Simulation summary

rock-salt CdS [Fm-3m] / CHGNet 0.3.0 (machine-learned potential) / volume 20.8 Å³ per atom [expt.: CdS (F-43m): volume 24.81 Å³/atom (diffraction)]
Zn2SO4 [P2/c], +0.75% biaxial strain in the (001) plane / PBE+D3(BJ) / volume 14.3 Å³ per atom
NiAg [R-3m], at 1.5 GPa / AM05 / volume 13.4 Å³ per atom
TiWSiGe [Pmm2] / r2SCAN meta-GGA / volume 15.1 Å³ per atom
MgOsO3 [R-3] / PET-OMat-S (machine-learned potential) / volume 10.8 Å³ per atom
ordered Ge0.5Si0.5O2 [P21], +1% biaxial strain in the (001) plane / DFT-LDA / volume 14.1 Å³ per atom
Na4ZnPAs [R3m] / r2SCAN meta-GGA / volume 25.6 Å³ per atom
CoCuGe2 [Pmn21], -0.5% biaxial strain in the (100) plane / DFT (PBEsol) / volume 13.4 Å³ per atom
Co3Pd2Ni2 [R3m], -0.8% biaxial strain in the (0001) plane / DFT (PBE) / volume 12.2 Å³ per atom
Pd4Ni3 [R-3m], +3% biaxial strain in the (0001) plane / MEAM (force field) / volume 13.8 Å³ per atom
Hf2TiO6 [Immm] / DFT (PBE) / volume 10.4 Å³ per atom
ordered In0.5Al1.5O3 [R32], +1% biaxial strain in the (0001) plane / PET-OMAD-S+D3(BJ) (machine-learned potential) / volume 9.5 Å³ per atom